First-principles data

| compound | symmetry | system | lab value | functional | mean atomic volume [Å³ per atom] |
|---|---|---|---|---|---|
| ZrCu2 | Cmcm, no. 63 | - | - | r2SCAN meta-GGA | 15 |
| Hg3ZnSeSTe2 | Amm2, no. 38 | - | - | PBE0 | 30 |
| CdSe | P42/mnm | - | CdSe (P63mc): volume 28.05 Å³/atom (diffraction) | HSE06 hybrid DFT | 30 |
| α-Sn | - | -1% biaxial strain parallel to (111) | unstrained Sn (Fd-3m): volume 34.19 Å³/atom (diffraction) | mBEEF | 35 |